Simulation summary

| crystal | symmetry | system | method | remark | result | measured |
|---|---|---|---|---|---|---|
| CH3N3O2S | P-1 | +2% uniaxial strain along [001] | r²SCAN+D3(BJ) | - | V/N 11 Å3/atom | unstrained CH3N3O2S (P-1): volume 11.45 Å³/atom (120 K, diffraction) |
| CuFeS2 | P-4m2 | on the lattice of CuAlS2 | r²SCAN+SOC | - | magnetic moment per atom 1.1 Bohr magnetons per atom | - |
| Bi5GeS4 | I4/m | - | SevenNet-l3i5 (machine-learned potential) | without LO-TO splitting | top zone-centre optical mode 168 cm⁻¹ | - |
| NbSi | Cmmm | - | optB88-vdW | - | ΔHf -0.2 eV per atom | - |